{"compound": "HfGeO₄(001) surface", "space_group": "I4₁/a, No. 88", "system": "t_film = 10.4 Å", "method": "SevenNet-0 (machine-learned potential)", "surface energy [J m⁻²]": 0.9}
{"compound": "TiCrN₂", "space_group": "P4/mmm, No. 123", "system": "neutral N vacancy (V_N) (next to 2 Cr and 4 Ti), 32 atoms per supercell", "method": "PBE", "mean radial displacement of the defect's first coordination shell (positive outward) [angstrom]": 0.073, "largest displacement magnitude among host-lattice atoms [angstrom]": 0.094}
{"compound": "In₃As₂Sb(11-20) surface", "space_group": "P3m1, No. 156", "system": "t_film = 4.4 Å", "method": "PBEsol", "ionization potential [eV]": 5.0}
{"compound": "WMo", "space_group": "Cmme", "method": "PBEsol", "enthalpy of formation [eV atom⁻¹]": 0.0}
{"compound": "CuPt-type In₀.₅Ga₀.₅As", "system": "Cd atom occupying a Ga lattice site (Cd_Ga), 1 out of 7", "method": "r2SCAN+D3(BJ)", "substitutional energy [eV]": 0.9}
{"compound": "alpha-quartz SiO₂", "space_group": "P3₂21, No. 154", "measured": "volume 12.58 Å³/atom (diffraction)", "method": "LDA", "V/N [Å³ per atom]": 12}
{"compound": "L12 Ni3Fe", "space_group": "Pm-3m", "system": "(111) surface, 6.1 Å film", "method": "vdW-DF-cx", "electronic density of states near the Fermi level (within about 0.2 eV) [states/eV per atom]": 0.962, "near-E_F spin polarization [%]": -68.39, "maximum site-projected spin moment [μ_B]": 2.959}
{"compound": "ZnGe2SiTe2", "space_group": "R3m", "system": "sheet, 2 layers", "method": "LDA", "electronic density of states near the Fermi level (within about 0.2 eV) [states/eV per atom]": 0.276}
{"compound": "MgZn₂O₃", "space_group": "Imm2, No. 44", "system": "neutral O vacancy (V_O) (site 1 of 3), biaxially strained by +1% in the (100) plane ({110} in cubic notation), cell of 30 atoms, elemental reference states", "method": "WC", "remark": "doubtful: it includes the strain energy of another functional's geometry", "ΔE_f [eV]": 3.8}
{"compound": "wurtzite ZnS", "space_group": "P63mc", "system": "neutral S vacancy, 36-atom cell", "measured": "undoped ZnS (2H, P63mc): band gap 3.91 eV (2 K, gap at Gamma)", "method": "HSE06", "theoretical largest energy gap near the Fermi level [eV]": 2.929, "theoretical electronic gap between occupied and empty levels [eV]": 2.929}
{"compound": "Cd₄SSeTe₂", "space_group": "R3m, No. 160", "system": "Sb atom occupying a Te lattice site (Sb_Te) (site 2 of 2), 1 out of 8", "method": "PBE", "cell parameter a [angstrom]": 4.460, "c [angstrom]": 44.36, "mean dopant–neighbour distance over the 4 closest atoms [angstrom]": 2.781, "relative change in volume per atom [%]": -0.330}
{"compound": "Hf₃TiMo₂N₆", "space_group": "P-62m, No. 189", "method": "rSCAN", "remark": "doubtful: it includes the strain energy of another functional's geometry", "alloy formation enthalpy from the P-6m2 parent compounds HfTiN₂ and HfMoN₂ [meV atom⁻¹]": -52.81}
{"compound": "TiIrO₄(100) surface", "space_group": "Cmmm, No. 65", "system": "t_film = 12.8 Å", "method": "PBEsol", "nearest-neighbor distance averaged over all atoms [angstrom]": 1.921, "slab thickness between the outermost nuclei [angstrom]": 12.08, "shortest interatomic contact [angstrom]": 1.847}
{"compound": "face-centered cubic Au", "system": "Pd on a lattice site (Pd_Au), 1 out of 27", "method": "PBEsol", "cell parameter a [angstrom]": 4.095, "mean dopant–neighbour distance over the 12 closest atoms [angstrom]": 2.878, "relative change in volume per atom [%]": -0.640}
{"compound": "ordered In₀.₅Ga₀.₅Sb(11-20) surface", "space_group": "P3m1, No. 156", "system": "t_film = 6.7 Å", "method": "HSE06", "electron affinity (EA) [eV]": 4.2}
{"compound": "ordered In₀.₅Al₀.₅P(100) surface", "space_group": "P-4m2, No. 115", "system": "t_film = 14.0 Å", "method": "LDA", "ionization potential [eV]": 5.4}